Simulation summary

cotunnite-type PbBr2 [Pnma] was studied in PET-MAD (a learned potential that was trained on r2SCAN), at its own relaxed structure and not DFT's, where its volume equals 31.6 Å³ per atom. In experiments on it, the volume is 30.34 Å³/atom (diffraction).
corundum-type titanium sesquioxide [#167] was studied in r2SCANh, where its volume equals 10.4 Å³ per atom. Measurements on Ti2O3 (R-3c) find a volume of 10.44 Å³/atom (diffraction).
Within rev-vdW-DF2, dicopper tin trisulfide [#9] is found to have a computed band gap of 0.00 eV.
RbCuZrS$_{3}$ [#63] was studied in B3LYP, where its lattice constant a equals 3.839 Å, its lattice constant b equals 15.069 Å and its lattice constant c equals 9.985 Å. As measured, RbCuZrS3 (Cmcm) has a = 3.76 Å (single crystal, 293 K, single-crystal X-ray diffraction, on the paper's own axes).
Sr2YbNbO6 [P21/c] was studied in PBE+D3, where its volume equals 13.9 Å³ per atom. When it is measured, the volume is 13.83 Å³/atom (295 K, diffraction).
Within vdW-DF3-opt2, layered monoclinic germanium(IV) sulfide is found to have a lattice constant a of 6.728 Å, a lattice constant b of 16.177 Å, a lattice constant c of 11.219 Å and a cell angle β of 90.94 degrees. When it is measured, a = 6.695, b = 16.037, c = 11.423 Å (monoclinic layered, single crystal, 300 K, single-crystal X-ray diffraction, on the paper's own axes).
C14 zirconium dialuminide [#194] was studied in BLYP, where its lattice constant a equals 5.342 Å and its lattice constant c equals 8.864 Å. As measured, ZrAl2 (P63/mmc) has a = 5.282, c = 8.748 Å (Zn2Mg type).
Within HSE06, LaV2Al20 [Fd-3m] is found to have a formation energy of -0.25 eV per atom.
rocksalt scandium mononitride [#225] was studied in rev-vdW-DF2, where its lattice constant a equals 4.488 Å. When ScN (Fm-3m) is measured, a = 4.505 Å (NaCl type).
Within MS2, BaV6O11 [P63/mmc] is found to have a lattice constant a of 5.815 Å and a lattice constant c of 13.279 Å.
Within revTPSS, TlCr$_{5}$Se$_{8}$ [#12] is found to have a spin moment of Cr of 2.69 μB.
vanadium aluminum carbide MAX phase [#194] was studied in vdW-DF3-opt2, where its isotropic shear modulus equals 136 GPa, its isotropic Young's modulus equals 325 GPa, its isotropic Poisson's ratio equals 0.197, its elastic constant C11 equals 346 GPa, its elastic constant C12 equals 76.1 GPa and its elastic constant C13 equals 109 GPa. In the lab, it shows a shear modulus of 116 GPa, a Young's modulus of 277 GPa (polycrystal, sound velocity) and a Poisson's ratio of 0.2 (211 MAX phase).
Within vdW-DF2, lutetium nickel borocarbide [#139] is found to have an elastic constant C33 of 272 GPa, an elastic constant C44 of 48.2 GPa and an elastic constant C66 of 112 GPa. As measured, it has a C33 of 306.8 GPa (77 K, ultrasonic phase method), a C44 of 59.7 GPa (77 K, ultrasonic phase method) and a C66 of 157.1 GPa (77 K, ultrasonic phase method).
Within r2SCAN, with HSE06's ε∞, orthorhombic copper germanate is found to have a static dielectric constant of 6.5.
Within PBE, manganese tetraboride [#14] is found to have a spin moment of Mn of 0.00 μB.
Ni2TaAl [Fm-3m] was studied in BLYP, where its formation energy equals -0.46 eV per atom.
Within an optimally tuned hybrid with spin-orbit coupling, Tl4CdI6 [P4/mnc] (on the r2SCAN+rVV10 structure) is found to have a computed least direct gap of 2.75 eV. As measured, it has a band gap of 2.8 eV (direct).
Within LDA, LiCa3OsO6 [R-3c] is found to have a volume of 11.4 Å³ per atom. In experiments on it, the volume is 12.17 Å³/atom (290 K, diffraction).
Within AM05, divanadium carbide [#60] is found to have a longitudinal speed of sound of 8.56 km/s, a transverse speed of sound of 4.68 km/s and a Debye temperature of 707 K. In the lab, V2C (phase not stated) shows a Debye temperature of 490 K (calorimetric, low-temperature specific heat).
Within AM05, defect chalcopyrite HgGa2S4 [I-4] is found to have a computed band gap of 1.67 eV. In the lab, HgGa2S4 (I-4) shows a band gap of 2.84 eV (300 K, same data interpreted as direct gap, unpolarized, optical measurements).
YCd$_{4}$O(BO$_{3}$)$_{3}$ [#8] (on the r2SCAN structure) was studied in G0W0 from PBE, where its computed least direct gap equals 4.14 eV.
Within G0W0 from r2SCAN, Ba6BiB3S12 [P21/c] (on the r2SCAN+rVV10 structure) is found to have a computed band gap of 4.01 eV.
zincochromite (zinc chromite) was studied in r²SCAN, where its volume equals 10.3 Å³ per atom. Experiment gives it a volume of 10.32 Å³/atom (298 K, diffraction).
niobium pentabromide [#2] was studied in PBE0, where its lattice constant a equals 7.269 Å, its lattice constant b equals 7.838 Å, its lattice constant c equals 10.215 Å, its cell angle α equals 110.08 degrees, its cell angle β equals 90.52 degrees and its cell angle γ equals 116.25 degrees.
CsCl-type ScPd was studied in rev-vdW-DF2, where its volume equals 17.8 Å³ per atom. Experimentally, ScPd (Pm-3m) has a volume of 17.69 Å³/atom (diffraction).
Within vdW-DF-cx, spinel Sn3N4 [Fd-3m] is found to have a formation energy of 0.06 eV per atom.
Within DD-r2SCANH with spin-orbit coupling, diamond-cubic germanium (on the r2SCAN structure) is found to have a computed band gap of 0.52 eV.
AlB2-type magnesium diboride [#191] was studied in r²SCAN, where its bulk modulus equals 154 GPa. Measurements on MgB2 (P6/mmm) find a bulk modulus of 143.9 GPa (ceramic, resonant ultrasound spectroscopy).
A15 trichromium silicide was studied in revPBE, where its net magnetic moment equals 0.00 μB per atom.
tetragonal diplatinum silicide was studied in rev-vdW-DF2, where its lattice constant a equals 3.956 Å and its lattice constant c equals 5.992 Å. Measurements on it find a = 3.933, c = 5.91 Å.
Within LAK, Cs2AgBiBr6 [Fm-3m] is found to have a volume of 37.8 Å³ per atom.
Within SCAN, NaClO3 [P213] is found to have a lattice constant a of 6.486 Å. Experimentally, NaClO3 (P213) has a = 6.55 Å (NaClO3 type).